{"formula": "Cr2RhN", "sg": "R3m", "case": "(11-20) surface, 4.0 Å film", "xc": "HSE06", "computed band gap [eV]": 0.0}
{"formula": "Cd2Hg2SeTe3", "sg": "Pm, monoclinic", "case": "Br_Se defect, doped with 25% bromine", "xc": "r2SCAN", "lattice constant a [Å]": 7.911, "lattice constant b [Å]": 4.650, "lattice constant c [Å]": 7.988, "mean distance from the doped site to its 4 nearest neighbours [Å]": 3.097, "change in volume per atom [%]": 2.321}
{"formula": "Ni8Sb", "sg": "I4/mmm, tetragonal", "case": "(100) facet, 11.3 Å thin film", "xc": "PBEsol", "mean distance to the nearest neighbour [Å]": 2.397, "distance between the film's outermost nuclei [Å]": 9.817, "shortest distance between two atoms [Å]": 2.311}
{"formula": "Li4Al2Ga2Te5Se3", "sg": "P1", "xc": "PET-OMat-S (machine-learned potential)", "transverse speed of sound in a polycrystal [km/s]": 1.928, "elastic Debye temperature [K]": 210.8}
{"formula": "BaMg2AgGa", "sg": "I4mm", "case": "(100) surface, 7.0 Å film", "xc": "PBEsol", "mean distance to the nearest neighbour [Å]": 2.832, "distance between the film's outermost nuclei [Å]": 4.546, "shortest distance between two atoms [Å]": 2.557}
{"formula": "GaSF", "case": "Sn_Ga defect in a sheet, sublattice concentration 1/12", "xc": "HISS", "remark": "doubtful", "ionization energy [eV]": 7.3}
{"formula": "Rb2PdO2", "sg": "Cmc2_1, orthorhombic", "case": "(010) facet, 16.8 Å thin film", "xc": "SevenNet-0 (machine-learned potential)", "surface energy [J/m2]": 0.3}
{"formula": "ErCoSi2", "sg": "Cmcm, orthorhombic", "case": "(001) facet, 3.9 Å thin film", "xc": "PBEsol+SOC", "work function [eV]": 4.0}
{"formula": "MnCoGe", "sg": "P-62m, hexagonal", "case": "(10-10) facet, 5.3 Å thin film", "xc": "r2SCAN", "work function [eV]": 4.3}
{"formula": "InAl3N2As2", "sg": "P3m1, trigonal", "case": "(11-20) facet, 7.3 Å thin film", "xc": "HSE12s", "remark": "doubtful: this k-mesh is coarse for a metal", "ionization energy [eV]": 5.4}
{"formula": "Ti2TaAl9", "sg": "P-1", "case": "Si substituting for Al (site 3 of 4), 1 in 18", "xc": "PBEsol", "substitution energy [eV]": -0.2}
{"formula": "Hf2NbC3", "sg": "I4/mmm, tetragonal", "case": "(001) facet, 13.6 Å thin film", "xc": "LDA", "remark": "doubtful: it includes the strain energy of another functional's geometry", "surface energy [J/m2]": 2.1}
{"formula": "Pb3GeO8", "sg": "P2", "xc": "SCAN", "computed band gap [eV]": 0.0}
{"formula": "Hf3P", "sg": "Cmcm, orthorhombic", "case": "(010) facet, 5.1 Å thin film", "xc": "r2SCAN", "surface energy [J/m2]": 2.0}
{"formula": "Y6NiGe2", "sg": "P-62m, hexagonal", "xc": "PBEsol", "elastic constant C33 [GPa]": 90.88, "elastic constant C44 [GPa]": 42.43, "highest zone-centre vibration of the computed cell [cm⁻¹]": 174.7, "Poisson's ratio (Hill average)": 0.317, "longitudinal speed of sound in a polycrystal [km/s]": 4.272, "transverse speed of sound in a polycrystal [km/s]": 2.212}
{"formula": "MgAu3Zn4", "sg": "C2/m, monoclinic", "case": "(010) facet, 9.1 Å thin film", "xc": "r2SCAN", "density of states within about 0.2 eV of the Fermi level [states/eV per atom]": 0.268}
{"formula": "lithium chloride", "sg": "P6_3/mmc, hexagonal", "xc": "DD-r2SCANH", "computed widest gap near the Fermi level [eV]": 9.785, "computed gap between filled and empty levels [eV]": 9.785, "experiment": "LiCl (NaCl structure, Fm-3m): band gap = 9.5 eV (approximate value)"}
{"formula": "IrPdZnSn", "sg": "I-4m2, tetragonal", "case": "Vac_Ir^0 defect, 32-atom supercell", "xc": "r2SCAN", "density of states within about 0.4 eV of the Fermi level [states/eV per atom]": 0.364}
{"formula": "B-type scandium sesquioxide", "case": "Ru_Sc defect (site 2 of 3), sublattice concentration 1/12", "xc": "r2SCAN+D3(BJ)", "computed widest gap near the Fermi level [eV]": 1.334, "computed gap between filled and empty levels [eV]": 1.334, "experiment": "undoped Sc2O3 (Ia-3): band gap = 6.3 eV"}
{"formula": "Mg3VRh4", "sg": "R-3m, rhombohedral", "xc": "PBEsol", "volume [Å³/atom]": 14}
{"formula": "RhIn2", "case": "(10-10)-oriented film, ~13 Å thick, outermost In replaced by Ga", "xc": "HSE12s", "computed band gap [eV]": 0.0}
{"formula": "Ca5Al4", "sg": "C2/m, monoclinic", "case": "Vac_Ca^0 defect (7-fold site), 36-atom supercell", "xc": "LDA", "density of states within about 0.4 eV of the Fermi level [states/eV per atom]": 0.775}
{"formula": "AgGeTaO5", "sg": "C2/c, monoclinic", "case": "Pt_Ag defect, sublattice concentration 1/4", "xc": "PBEsol", "net spin moment of the cell [μB]": 1, "largest spin moment on one atom [μB]": 0.547}
{"formula": "ScCu4ZnAl2", "sg": "P4/mmm", "case": "neutral Cu vacancy, 32-atom cell", "xc": "r2SCAN", "mean outward shift of the defect site's first shell of neighbours [Å]": -0.034, "largest shift of a host atom [Å]": 0.356}
{"formula": "W2MoGe2Si4", "sg": "I4mm, tetragonal", "case": "(110) facet, 9.1 Å thin film", "xc": "SevenNet-l3i5 (machine-learned potential)", "surface energy [J/m2]": 1.5}
{"formula": "LaCoC2", "sg": "Cc, monoclinic", "case": "(010) facet, 10.8 Å thin film", "xc": "AM05", "ionization energy [eV]": 2.6}
{"formula": "ScAgSe2", "sg": "P2_12_12_1, orthorhombic", "case": "(001) facet, 19.6 Å thin film", "xc": "vdW-DF-cx", "remark": "doubtful: it includes the strain energy of another functional's geometry", "surface energy [J/m2]": 0.7}
{"formula": "Ba2AlSiP", "sg": "P2_1/m, monoclinic", "case": "(010) facet, 13.0 Å thin film", "xc": "HSE06", "mean distance to the nearest neighbour [Å]": 2.659, "distance between the film's outermost nuclei [Å]": 10.94, "shortest distance between two atoms [Å]": 2.274}
{"formula": "WReS4", "sg": "Pmmn, orthorhombic", "case": "2D sheet, 3-layer slab", "xc": "vdW-DF3-opt2", "work function [eV]": 4.6}
{"formula": "Ba3SnO", "sg": "Imma, orthorhombic", "case": "S_O defect, sublattice concentration 1/6", "xc": "PBEsol", "substitution energy [eV]": 2.0}
{"formula": "In2GaAl5N8", "sg": "Cm, monoclinic", "case": "Y_In defect (site 1 of 2), sublattice concentration 1/4", "xc": "optB88-vdW", "computed widest gap near the Fermi level [eV]": 2.215, "computed gap between filled and empty levels [eV]": 2.215}
{"formula": "Co2Al3Si", "sg": "Fd-3m, cubic", "case": "C_i^0 defect, 24-atom supercell", "xc": "AM05", "density of states within about 0.4 eV of the Fermi level [states/eV per atom]": 0.461}